1. tetragonal tungsten disilicide (I4/mmm), -1.2% biaxial strain in the (001) plane: PBE lowest zone-centre optic mode frequency (negative when imaginary) 270.8 cm⁻¹
2. orthorhombic NiCoGeSi (Pmm2): PBEsol a 2.930 Å, unit cell dimension b 3.368 Å, unit cell dimension c 14.37 Å, D_calc 7.666 g/cm³, average nearest-neighbor distance 2.343 Å, d_min(Ge–first shell) 2.373 Å
3. orthorhombic MoW2 (Cmme), +3.6% biaxial strain in the (001) plane: PET-MAD-S 1.6 (machine-learned potential) volume 16.6 Å³ per atom
4. tetragonal HgCd2Te3 (I-4m2), -2.4% biaxial strain in the (001) plane: PBEsol a 4.500 Å, unit cell dimension c 20.03 Å, D_calc 6.618 g/cm³, average nearest-neighbor distance 2.800 Å, d_min(Hg–first shell) 2.807 Å, maximum distance from Hg to its first-shell neighbors 2.807 Å
5. orthorhombic W2VTaS8 (Pmm2), on the lattice of TaNbW2S8: PBE+D3(BJ) density of electronic states g(E) within roughly 0.4 eV on either side of the Fermi level 0.283 states/eV per atom, spin polarisation of the electronic states near the Fermi level -16.52 %, maximum site-projected spin moment 0.907 μB
6. rhombohedral ordered Cd0.5Mg0.5SnO3 (R3), -1.2% biaxial strain in the (11-20) plane: r²SCAN+D3(BJ) (remark: doubtful: it includes the strain energy of another functional's geometry) strain energy -4.635 meV/atom
7. orthorhombic CrTa2C3 (Immm): PBEsol density of electronic states g(E) within roughly 0.2 eV on either side of the Fermi level 0.379 states/eV per atom, spin polarisation of the electronic states near the Fermi level 19.01 %, maximum site-projected spin moment 2.031 μB
8. tetragonal Ni2PtCoFe4 (P4/mmm): MACE-MPA-0 (machine-learned potential) (remark: without LO-TO splitting) maximum zone-center phonon frequency (no LO-TO splitting) 235 cm⁻¹
9. trigonal Al2Ta3Ti3C4 (P3m1): MACE-MPA-0 (machine-learned potential) enthalpy of formation -0.75 eV/atom
10. RuTi (Pm-3m), on the lattice of RuAl: PBEsol density of electronic states g(E) within roughly 0.2 eV on either side of the Fermi level 0.253 states/eV per atom, average Fermi velocity 7.899 10⁵ m/s
11. α′-gallium(III) sulfide (Cc): PBE+D3(BJ) theoretical band gap 1.67 eV [observed: band gap = 3.05 eV (monoclinic, single crystal, 300 K, thermoreflectance)]
12. monoclinic NiTi7Si8 (Pm): PBE volume 14.7 Å³ per atom